DFT results

HSE06 run on cubic CuH3NCl (space group I2_13), neutral vacant N site, 48 atoms per supercell finished: theoretical largest spacing between adjacent energy levels near the Fermi level = 2.347 eV, theoretical E_LUMO − E_HOMO = 0.578 eV, total spin magnetic moment of the cell = 1 Bohr magnetons, highest spin moment of any atom = 0.171 Bohr magnetons
r2SCAN run on orthorhombic Sn2CsBr5 (space group Fmmm), neutral Br self-interstitial, 32 atoms per supercell finished: theoretical largest spacing between adjacent energy levels near the Fermi level = 2.383 eV, theoretical E_LUMO − E_HOMO = 0.000 eV [experiment: undoped Sn2CsBr5 (I4/mcm): band gap 3.3 eV (powder, diffuse reflectance)]
CAM-B3LYP run on rhombohedral In3N2P (space group R3), neutral N antisite on the P site (site 2 of 2), 24 atoms per supercell finished: theoretical largest spacing between adjacent energy levels near the Fermi level = 2.611 eV, theoretical E_LUMO − E_HOMO = 2.611 eV
DD-r²SCANH run on double perovskite strontium aluminum tantalate, In dopant on a Sr site, 1 out of 8 (remark: doubtful) finished: theoretical largest spacing between adjacent energy levels near the Fermi level = 2.204 eV
HSE06 run on cubic MnMgRb2F6 (space group Fm-3m), Au dopant on a Mg site, 1 out of 4 finished: theoretical largest spacing between adjacent energy levels near the Fermi level = 2.879 eV, theoretical E_LUMO − E_HOMO = 0.000 eV, total spin magnetic moment of the cell = 19 Bohr magnetons, highest spin moment of any atom = 4.509 Bohr magnetons
HSE06 run on tetragonal potassium monouranate (K2UO4) (space group I4/mmm), neutral vacant U site, 35 atoms per supercell (remark: doubtful) finished: theoretical largest spacing between adjacent energy levels near the Fermi level = 2.886 eV
HSE06 run on chalcopyrite magnesium silicon arsenide, vanadium dopant on a Mg site, 1 out of 10 (remark: doubtful) finished: theoretical largest spacing between adjacent energy levels near the Fermi level = 1.175 eV, theoretical E_LUMO − E_HOMO = 1.175 eV [experiment: undoped MgSiAs2 (I-42d): band gap 1.83 eV]
HSE06 run on orthorhombic zinc germanium dinitride, Au dopant on a Zn site, 1 out of 8 finished: theoretical largest spacing between adjacent energy levels near the Fermi level = 1.112 eV, theoretical E_LUMO − E_HOMO = 1.038 eV, total spin magnetic moment of the cell = 1 Bohr magnetons, highest spin moment of any atom = 0.357 Bohr magnetons [experiment: undoped ZnGeN2 (orthorhombic, Pna21): band gap 3.3 eV]